Task: estimate the LDA result for tetragonal Pb2CuCdO4 (No. 107).
Answer: density of states within about 0.4 eV of the Fermi energy 0.203 states/eV per atom

Task: estimate the PBE result for orthorhombic FeCrSc2B4 (No. 59).
Answer: lattice constant a 3.286 Å, lattice parameter b 9.720 Å and c-axis length 5.691 Å

Q: What does HSE06@PBE give for PbCdTe2 (I4/mcm) (at 1.5 GPa)?
A: The calculated lowest direct bandgap is 0.806 eV.

Q: What does PET-OMAD-S (machine-learned potential) give for rhombohedral In2B3N5 (No. 160)?
A: The volume is 9.4 Å^3/atom.

Q: What does PBEsol give for CoZnO2 (Cm)?
A: The volume is 11.5 Å^3/atom.

Q: What does PW91 give for alpha-Cr (remark: doubtful)?
A: The density of states within about 0.2 eV of the Fermi energy is 0.714 states/eV per atom and the average band velocity magnitude at EF is 5.209 10⁵ m/s.

Task: estimate the MACE-MPA-0 (machine-learned potential) result for rhombohedral AlScO3 (No. 160).
Answer: ΔEf -3.11 eV/atom

Task: estimate the PBE result for GaAlSbBi (P3m1) (+1.5% biaxial strain in the (0001) plane).
Answer: volume 32.4 Å^3/atom

Task: estimate the PBEsol result for Ga7N2P3As2 (Cm).
Answer: crystal density 5.045 g/cm³, average nearest-neighbor distance ⟨dNN⟩ 2.190 Å, lattice constant a 12.22 Å, lattice parameter b 3.716 Å, c-axis length 11.04 Å and β (conventional cell) 94.99 °

Q: What does PBEsol give for trigonal ordered Ge0.5Si0.5C (No. 156)?
A: The electron band mass is 0.36 m_e.

Experimentally, SnO2 (rutile, P42/mnm) has a band gap of 3.8 eV (powder, UV-vis-NIR diffuse reflectance).
Q: What does RPBE give for SnO2 (P3221)?
A: The calculated lowest direct bandgap is 2.046 eV.

Q: What does Stillinger-Weber (force field) give for orthorhombic HgZn3STe3 (No. 25)?
A: The bulk modulus K is 58 GPa.

In the lab, BaTiO3 (Pm-3m) shows a density of 6.02 g/cm³ (cubic) and a = 3.98 Å (perovskite (E2_1), indexed as cubic perovskite type).
Q: What does PBE give for cubic BaTiO3 (Pm-3m)?
A: The crystal density is 5.902 g/cm³, the average nearest-neighbor distance ⟨dNN⟩ is 2.184 Å, the lattice constant a is 4.033 Å and the shortest interatomic distance involving Ti is 2.017 Å.

Q: What does revPBE+D3 give for InGa3Al2N6 (P-4m2) (+3% biaxial strain in the (001) plane, other dimensions held)?
A: The calculated lowest direct bandgap is 1.190 eV.

Task: estimate the HSE06@PBE result for monoclinic SnZn2GeN4 (No. 7) (+2% uniaxial strain along [100]).
Answer: calculated lowest direct bandgap 1.928 eV

Task: estimate the PBE+D3 result for rhombohedral Bi3SbTe6 (No. 160) (-2.4% biaxial strain in the (0001) plane, other dimensions held).
Answer: energy relative to the unstrained structure 12.34 meV/atom and half-trace of the in-plane stress tensor (compression negative) -2.522 GPa

Q: What does rigid-ion Morse (force field) give for monoclinic ordered Sn0.5Si0.5O2 (No. 3) (+0.8% biaxial strain in the (010) plane)?
A: The volume is 14.9 Å^3/atom.

Q: What does PET-MAD-S 1.6 (machine-learned potential) give for KBaF3 (Pm-3m)?
A: The volume is 20.2 Å^3/atom.

Q: What does PET-OMAD-S (machine-learned potential) give for monoclinic ordered PbGe0.5Si0.5 (No. 12)?
A: The ΔEf is 0.30 eV/atom.

Task: estimate the r2SCAN result for WHfSTe3 (P3m1).
Answer: density of states within about 0.2 eV of the Fermi energy 0.275 states/eV per atom

Task: estimate the r2SCAN result for matlockite (PbFCl) (P4/nmm) (remark: doubtful).
Answer: directionally averaged hole effective mass (harmonic mean) 1.491 m_e

Q: What does PBE+U give for monoclinic MnCaO2 (No. 12)?
A: The calculated electronic band gap is 2.63 eV.

Q: What does PBE give for tetragonal Mn2CuAgSb2 (No. 115)?
A: The magnetization M is 0.00 μB per atom.

Task: estimate the PBEsol result for TiO2-B (-3% biaxial strain in the (001) plane, other dimensions held).
Answer: average nearest-neighbor distance ⟨dNN⟩ 1.819 Å, minimum first-shell coordination distance d_min of Ti 1.753 Å and maximum distance from Ti to its first-shell neighbors 2.091 Å

Q: What does PBEsol give for triclinic ordered Ga0.625Al0.375N (No. 1)?
A: The volume is 11.0 Å^3/atom.

Task: estimate the LDA result for hexagonal MoSTe (No. 186).
Answer: volume 20.1 Å^3/atom

Q: What does PBEsol give for monoclinic LiBO2 (at 4 GPa) (remark: doubtful)?
A: The electron band mass is 2.30 m_e.

Task: estimate the SevenNet-l3i5 (machine-learned potential) result for monoclinic Ta2HfMgO8 (No. 5).
Answer: volume 11.3 Å^3/atom

Experimentally, FeTi (Pm-3m) has a C11 of 310 GPa (B2 (CsCl type), ultrasonic resonance and velocity), a C12 of 86 GPa (B2 (CsCl type), ultrasonic resonance and velocity) and a C44 of 74.9 GPa (B2 (CsCl type), ultrasonic resonance and velocity).
Q: What does PBEsol give for CsCl-type FeTi?
A: The average band velocity magnitude at EF is 4.230 10⁵ m/s, the G_VRH is 101.9 GPa, the VRH Young's modulus is 263.4 GPa, the elastic stiffness coefficient c11 is 417.6 GPa, the elastic stiffness coefficient c12 is 107.8 GPa and the elastic stiffness coefficient c44 is 76.54 GPa.

Task: estimate the PBE result for monoclinic YLaN2 (No. 12).
Answer: volume 16.8 Å^3/atom

Q: What does PBE give for K2AuAlI6 (P4/mmm) (at 6 GPa)?
A: The density of states within about 0.2 eV of the Fermi energy is 0.090 states/eV per atom.

Task: estimate the MACE-MPA-0 (machine-learned potential) result for tetragonal Cr2HfN3 (No. 139).
Answer: ΔEf -0.91 eV/atom